[PET-OMat-S (machine-learned potential)] SiGe (P-3m1), -1.5% uniaxial strain along [0001]: strain energy per atom = 2.468 meV/atom, uniaxial stress (+ tensile, − compressive) = -2.388 GPa
[DFT (LDA)] SnGeSe2, ultrathin sheet: ionization potential = 4.79 eV
[DFT-PBEsol] fluorite-type cobalt disilicide (Fm-3m), -0.75% biaxial strain in the (001) plane (remark: doubtful): average in-plane stress (tensile positive) = -1.638 GPa
[DFT-PBEsol] Sb2O2ClBr, ultrathin sheet, +2.4% uniaxial strain in its plane, at right angles to a shortest lattice vector: E_vac − E_CBM = 4.99 eV
[DFT-PBEsol] antimony(V) selenide (Fdd2): formation enthalpy = -0.04 eV per atom
[DFT (LDA)] CuW (R-3m), on the lattice of TiCu: mean density of states in a window of roughly ±0.2 eV centred on E_F = 0.565 states/eV per atom, mean magnitude of the group velocity on the Fermi surface = 6.248 10⁵ m/s
[DFT-PBE] CdHgZnS3 (P3m1): elastic constant C13 = 38.85 GPa, elastic constant C33 = 104.0 GPa, elastic constant C44 = 17.23 GPa, isotropic Poisson ratio (VRH) = 0.344, longitudinal sound velocity v_l (polycrystalline) = 3.898 km s⁻¹, transverse elastic wave velocity in the polycrystal = 1.900 km s⁻¹
[DFT-PBEsol] 2H-carborundum (P6_3mc), +0.75% biaxial strain in the (0001) plane: cell volume per atom = 10.5 Å3/atom; vs experimental value: unstrained SiC (P63mc): volume 10.34 Å³/atom (diffraction)
[rev-vdW-DF2] SrSnO2 (P21/m): m_e* = 0.93 mₑ
[DFT-PBEsol] trimagnesium diarsenide (Pn-3m), +2.4% biaxial strain in the (001) plane: lowest optical-branch frequency at the BZ center (negative for an imaginary mode) = -46.42 cm⁻¹
[MACE-MPA-0 (machine-learned potential)] NbGaSr3O7 (I4mm), +2% biaxial strain in the (001) plane: cell volume per atom = 14.4 Å3/atom
[r2SCAN+rVV10] MoWSe2Te2 (P3m1), +2.25% biaxial strain in the (0001) plane, other dimensions held (remark: without LO-TO splitting): top zone-centre optical mode = 332 cm⁻¹
[DFT-PBEsol] GaAlNP (P3m1): cell volume per atom = 15.0 Å3/atom
[DFT-PBE] Cu2CsI3 (Cmcm): lowest optical-branch frequency at the BZ center (negative for an imaginary mode) = -31.98 cm⁻¹
[SevenNet-l3i5 (machine-learned potential)] CuFe2Se4 (Fd-3m): formation enthalpy = -0.29 eV per atom
[DFT-PBE] Ga4In2As5Sb (P3m1), +2% uniaxial strain along [11-20]: cell volume per atom = 27.6 Å3/atom